Simulation summary

crystal	symmetry	case	method	remark	result	experiment
Sn₂ZnS₂Se	Cmc2₁	-	MS0	-	calculated lowest direct bandgap 1.561 eV	-
SrBi₂S₄	Cmcm	-	r2SCAN+rVV10	doubtful: it includes the strain energy of another functional's geometry	total-energy difference E − E_R3m -239.2 meV atom⁻¹	-
CsTlF₂	Amm2	on the lattice of RbTlF2	HSE06	-	average distance from each atom to its closest neighbor 2.601 Å; average distance from the Cs site to its 5 nearest neighbors 2.877 Å	-
SrYFe₂O₅	P4/mmm	-	HISS	-	net spin moment 1.00 μB/atom	-
infinite-layer nickelate GdNiO₂	-	-	HSE06	-	formation energy -2.35 eV atom⁻¹	-
ZrFe2Sb	P63/mmc	-	r²SCAN	not the ground state	near-Fermi-level density of states (DOS, window half-width ≈ 0.2 eV) 0.651 states/eV per atom; spin polarisation of the electronic states near the Fermi level -26.62 %; GH 40.39 GPa; Hill-averaged Young's modulus 108.7 GPa; elastic stiffness c11 173.9 GPa; elastic stiffness c12 127.7 GPa	-
Pt₂In	P6₃/mmc	-	r²SCAN	-	near-Fermi-level density of states (DOS, window half-width ≈ 0.2 eV) 0.262 states/eV per atom	-
IrGe	Pnma	-	PBEsol	-	V/N 15.5 Å³ per atom	volume = 15.37 Å³/atom (diffraction)